Simulation summary

With RS-DDH, we obtain for Sb-site Bi in Sb2VO5 in P-1, No. 2 (1 of 8 replaced) (remark: doubtful) a calculated widest gap near the Fermi level of 3.150 eV.
Calculations on N-site C (next to 4 Sc and 1 Y) in YSc2N3 (yttrium scandium nitride) in Cmcm, No. 63 (1 of 18 replaced) with HSE06 hybrid DFT yield a calculated widest gap near the Fermi level of 1.265 eV and a calculated gap between filled and empty levels of 0.000 eV.
With PBE0-1/3, we obtain for a neutral Ba vacancy (next to 5 Br and 1 Ge) in Ba4GeBr4 in C2/m (27-atom cell) (remark: doubtful) a calculated widest gap near the Fermi level of 1.704 eV, a calculated gap between filled and empty levels of 1.704 eV, a net spin moment of the cell of 2 μB and a largest spin moment on one atom of 0.382 μB.
Calculations on Zn-site Pt in zinc-blende ZnTe (1 of 16 replaced) with HSE06 hybrid DFT yield a calculated widest gap near the Fermi level of 1.434 eV and a calculated gap between filled and empty levels of 0.000 eV. When undoped ZnTe (cubic, F-43m) is measured, the band gap is 2.25 eV (300 K).
With r2SCAN+D3(BJ), we obtain for S-site P (site 1 of 4) in Zn7S4Se3 in R3m, No. 160 (25% P substitution) a calculated widest gap near the Fermi level of 1.248 eV and a calculated gap between filled and empty levels of 0.000 eV.
With DFT-LDA, we obtain for a neutral O vacancy defect (2-fold site) in SrBi2Al2O7 (strontium bismuth aluminum oxide) in R32, No. 155 (48 atoms/cell) (remark: doubtful) a calculated widest gap near the Fermi level of 1.704 eV.
With r2SCAN meta-GGA, we obtain for N-site S (next to 2 Sc and 4 Y) in Y3Sc2InN6 (yttrium scandium indium nitride) in P2/m, No. 10 (1 of 12 replaced) a calculated widest gap near the Fermi level of 0.723 eV and a calculated gap between filled and empty levels of 0.000 eV.
Calculations on the Sr-Mg-Bi compound SrMg5Bi4 in P-3m1, No. 164 with HSE06 hybrid DFT yield a calculated widest gap near the Fermi level of 0.585 eV and a calculated gap between filled and empty levels of 0.585 eV.
Calculations on Mg5NiO6 in C2/m with HSE06 hybrid DFT yield a calculated widest gap near the Fermi level of 5.192 eV, a calculated gap between filled and empty levels of 5.192 eV and a largest spin moment on one atom of 1.698 μB.
With AK13, we obtain for Ge-site P in HfGeO4 in I41/a, No. 88 (1 of 8 replaced) a calculated widest gap near the Fermi level of 4.783 eV and a calculated gap between filled and empty levels of 0.000 eV.
With DD-RSH-CAM, we obtain for a neutral Te vacancy defect in Hg2TeBr3 in P21/c, No. 14 (24 atoms/cell) a calculated widest gap near the Fermi level of 2.932 eV and a calculated gap between filled and empty levels of 2.932 eV. As measured, undoped Hg2TeBr3 (P21/c) has a band gap of 2.03 eV (optical absorption edge).
With r2SCAN+D3(BJ), we obtain for Sb substituting for Mg in Ca2MgS3 in P-3m1 (1 in 4) (remark: doubtful: the moment doesn't fit the electron count, so bands are partly filled on this k-mesh) a calculated widest gap near the Fermi level of 1.801 eV and a calculated gap between filled and empty levels of 0.000 eV.
With HSE06 hybrid DFT, we obtain for Na substituting for Sn in rutile SnO2 in P42/mnm (12.5% Na) (remark: doubtful) a calculated widest gap near the Fermi level of 0.818 eV. In experiments on undoped SnO2 (rutile, P42/mnm), the band gap is 3.8 eV (powder, UV-vis-NIR diffuse reflectance).
With HSE06+D3(BJ), we obtain for TiPtS3Se in Cm, No. 8 a calculated widest gap near the Fermi level of 0.981 eV and a calculated gap between filled and empty levels of 0.981 eV.
Calculations on a neutral Ge vacancy in SnGeSe3 in P21/c (40-atom cell) with HSE06 hybrid DFT yield a calculated widest gap near the Fermi level of 1.053 eV and a calculated gap between filled and empty levels of 1.053 eV.
Calculations on a neutral Te vacancy in Zr2Se3Te in C2/m (36-atom cell) with HSE06+D3(BJ) yield a calculated widest gap near the Fermi level of 0.776 eV and a calculated gap between filled and empty levels of 0.000 eV.
Calculations on a neutral Sc vacancy defect in ScCd3InO6 (scandium cadmium indium oxide) in R3m, No. 160 (44 atoms/cell) with HSEsol yield a calculated widest gap near the Fermi level of 1.234 eV, a calculated gap between filled and empty levels of 0.066 eV, a net spin moment of the cell of 3 μB and a largest spin moment on one atom of 0.319 μB.
With GW (G0W0 from r2SCAN), we obtain for Te substituting for I in Sr2H2BrI in P4mm (1 in 8) a calculated widest gap near the Fermi level of 2.994 eV and a calculated gap between filled and empty levels of 2.018 eV.
With DFT (PBEsol), we obtain for Hg2Zn2OF6 in Fd-3m, No. 227 a calculated widest gap near the Fermi level of 0.828 eV and a calculated gap between filled and empty levels of 0.828 eV.
With HSE06 hybrid DFT, we obtain for neutral In on the Ga site (site 2 of 3) in In3Ga3PAs5 in Pm, No. 6 (24 atoms/cell) a calculated widest gap near the Fermi level of 0.934 eV and a calculated gap between filled and empty levels of 0.934 eV.
With HSE06 hybrid DFT, we obtain for a neutral Mg vacancy (site 2 of 3) in Mg5MnS6 in C2/m (36-atom cell) a calculated widest gap near the Fermi level of 1.912 eV, a calculated gap between filled and empty levels of 0.803 eV, a net spin moment of the cell of 13 μB and a largest spin moment on one atom of 4.570 μB.
With r2SCAN meta-GGA, we obtain for Sc-site Hf in rhombohedral ScCuO2 (1 of 13 replaced) a calculated widest gap near the Fermi level of 2.439 eV and a calculated gap between filled and empty levels of 0.000 eV. As measured, undoped ScCuO2 (3-layer polytype, R-3m) has an optical gap of 3.88 eV (powder, UV-vis absorption spectra).
Calculations on Si-site Nb (site 3 of 5) in SiC in P3m1, No. 156 (1 of 35 replaced) with MN15 yield a calculated widest gap near the Fermi level of 2.649 eV, a calculated gap between filled and empty levels of 0.000 eV, a net spin moment of the cell of 1 μB and a largest spin moment on one atom of 0.603 μB. Measurements on undoped SiC (4H, P63mc) find a band gap of 3.23 eV (approximate).
Calculations on O-site S (site 2 of 2) in fergusonite LaNbO4 in C2/c, No. 15 (1 of 16 replaced) with PBE0 yield a calculated widest gap near the Fermi level of 4.756 eV and a calculated gap between filled and empty levels of 4.756 eV. In the lab, undoped LaNbO4 (monoclinic fergusonite, C2/c) shows a band gap of 4.35 eV (powder, UV-vis diffuse reflectance).